Simulation summary

Experimentally, unstrained TiGe2 (Fddd) has a band gap of 0 eV (metallic, no gap). According to DFT-PBEsol, C54 TiGe₂ (Fddd, No. 70) (-2.25% (001) biaxial strain, out-of-plane dimension fixed) has a computed band gap of 0.00 eV.
In the lab, unstrained HfO2 (P21/c) shows a volume of 11.53 Å³/atom (diffraction). At the PET-OMAD-S (machine-learned potential) level, ferroelectric orthorhombic HfO₂ (-3.6% (001) biaxial strain) shows a volume of 10.4 Å³/atom.
At the DFT-HSE06 level, Al₂CS (P3m1, No. 156) (-0.8% (112̄0) biaxial strain) shows a computed smallest direct gap of 3.257 eV.
At the DFT-PBE level, Mn₆IrAu (P6̄m2, No. 187) shows a volume of 12.1 Å³/atom.
According to DFT-PBEsol, Ni₂AgInBi (P3m1, No. 156) has a density of 10.29 g/cm³, a mean distance to the nearest neighbour of 2.610 Å, a lattice constant a of 4.380 Å, a lattice constant c of 5.331 Å and a mean distance from the Ag site to its 12 nearest neighbours of 2.874 Å.
At the PBE+U level, SrV6O16 (Amm2) shows a lattice constant a of 3.637 Å, a lattice constant b of 10.12 Å and a lattice constant c of 14.58 Å.
According to WC, ScAl3O6 (Cm) has a volume of 10.3 Å³/atom.
In the lab, unstrained BaTiO3 (Pm-3m) shows a band gap of 3.41 eV (thermal gap from high-temperature equilibrium conductivity (above 600 C), conductivity minimum vs PO2). According to PW91+U, cubic perovskite BaTiO₃ (+1% strain along [110], no Poisson relaxation) has a computed band gap of 1.94 eV.
According to PET-OMat-S (machine-learned potential), AlB₃N₃P (Cm, No. 8) has a bulk modulus of 214 GPa.
According to PBE+U, Na₂MnVF₇ (Imma, No. 74) has a volume of 14.2 Å³/atom.
According to DFT-PBEsol, K₂InBiI₆ (Fm3̄m, No. 225) has a density of 4.120 g/cm³, a mean distance to the nearest neighbour of 3.319 Å, a lattice constant a of 12.33 Å and a mean distance from the In site to its 6 nearest neighbours of 3.116 Å.
According to MACE-MPA-0 (machine-learned potential), Ta₃SnO₆ (P6₃/mcm, No. 193) has a lowest optical phonon at the zone centre (negative if imaginary) of -42.09 cm⁻¹.